PET-MAD-S 1.6+D3(BJ) (machine-learned potential) gives ScGaCl6 in C2 (remark: without LO-TO splitting) a highest phonon wavenumber at q = 0 (without LO–TO splitting) of 340 cm⁻¹. DFT (PBEsol) predicts that rock-salt ZrS has a bulk modulus K of 149 GPa. hybrid DFT (HSE06) gives Cs2GaH4F in P4/mmm a cell volume per atom of 20.7 Å3/atom. DFT (PBEsol) gives CuInSe2 in R-3m (-1.5% (0001) biaxial strain) a calculated E_g of 0.00 eV. Experiment gives unstrained CuInSe2 (phase not stated) a band gap of 1.01 eV (77 K, electroreflectance). DFT (PBEsol) gives Mg2Hg2SSe3 in P3m1 a cell volume per atom of 26.7 Å3/atom. GLLB-SC predicts that Pb2Ti4O9F2 in C2/m ((010) biaxial strain, ε_∥ = +2%, ε_⊥ = 0) has a calculated E_g^dir of 4.364 eV. DFT (PBEsol) predicts that GeSi8C in R3m (uniaxial strain ε = -3% along [11-20]) has a N(E) within ~0.2 eV of E_F of 0.104 states/eV per atom, an energy relative to the unstrained structure of 7.022 meV/atom and a σ (uniaxial, tension positive) of -4.256 GPa. PET-OMat-S (machine-learned potential) predicts that CoRuNi2 in Pmm2 (Pmm2 ordering) has a cell volume per atom of 11.6 Å3/atom. hybrid DFT (HSE06) gives ordered Ti2Sn0.5Si0.5C in P-6m2 a N(E) within ~0.2 eV of E_F of 0.312 states/eV per atom. rev-vdW-DF2 gives Hf3Ge2 in P4/mbm (+2.25% shear, axes [001] and [110]) a calculated E_g of 0.00 eV. In the lab, unstrained Hf3Ge2 (P4/mbm) shows a band gap of 0 eV (metallic, no gap). DFT (r2SCAN) gives NbRu4Al3 in Cmmm a cell volume per atom of 13.9 Å3/atom. SevenNet-l3i5 (machine-learned potential) gives V6NiSi in Pm-3 a cell volume per atom of 12.8 Å3/atom. DFT (r2SCAN) gives Ti2WAl2 in C2/m (+2.4% biaxial strain in the (001) plane) a cell volume per atom of 16.5 Å3/atom. hybrid DFT (HSE06) gives YLuC3N6 in R3 (lattice fixed to that of LuScC3N6) a calculated E_g^dir of 5.223 eV and a median energy of optical transitions of 8.754 eV. DFT (PBEsol) gives Ta2Ru5 in R-3m a formation energy per atom of 0.13 eV atom⁻¹. TM gives CeSeF in P6_3/mmc (remark: doubtful: it includes the strain energy of another functional's geometry) a formation energy per atom of -2.94 eV atom⁻¹.